crystal  space group  system  functional  result  experiment
orthorhombic BaSI  #71  -  r2SCAN0  calculated lowest direct bandgap 4.286 eV  -
Sr2MgS3  P-3m1  -  HSE  calculated lowest direct bandgap 4.103 eV  -
monoclinic Li$_3$BrICl  #9  -  evGW@r2SCAN  calculated lowest direct bandgap 7.587 eV  -
orthorhombic Al$_3$NPAs  #44  +0.5% uniaxial strain parallel to [010]  r2SCAN0  calculated lowest direct bandgap 2.158 eV  -
trigonal HgMgTe$_2$  #156  -  HSE  calculated lowest direct bandgap 0.995 eV  -
rhombohedral Zn$_2$HgMg$_2$Te$_5$  #160  pressure: 2 GPa  MN12-SX  calculated lowest direct bandgap 1.550 eV  -
cubic CdMg$_3$S$_4$  #215  -  r²SCAN  calculated lowest direct bandgap 3.288 eV  -
trigonal Mg$_3$Ga$_3$Si$_2$TaO$_{14}$  #150  -  WC  calculated lowest direct bandgap 3.809 eV  -
monoclinic GaAlSc$_2$N$_4$  #12  -  GGA-PBEsol  calculated lowest direct bandgap 1.595 eV  -
rhombohedral AlGaN$_2$  #160  (0001)-plane biaxial strain: -1%  SCAN  calculated lowest direct bandgap 3.235 eV  -
trigonal Ta$_2$SrBa$_3$O$_9$  #164  (0001)-plane biaxial strain: +2%  r²SCAN  calculated lowest direct bandgap 3.866 eV  -
tetragonal CdRb$_2$F$_2$Cl$_2$  #139  -  vdW-DF3-opt2  calculated lowest direct bandgap 3.853 eV  -
rhombohedral WYN$_3$  #161  -2% uniaxial strain parallel to [11$\bar{2}$0]  HSE  calculated lowest direct bandgap 2.500 eV  -
cubic Al$_2$CaO$_4$  #227  -  r²SCAN  calculated lowest direct bandgap 5.294 eV  -
monoclinic RaS$_2$  #15  (001)-plane biaxial strain: -0.8%  HSE  calculated lowest direct bandgap 2.824 eV; energy difference ΔE with respect to the unstrained lattice 0.642 meV per atom; average in-plane stress (tensile positive) -0.384 GPa  -
rhombohedral ZrSe$_2$  #166  -  GW (G0W0@HSE06)  calculated lowest direct bandgap 2.196 eV  ZrSe2 (P-3m1): smallest direct gap 1.61 eV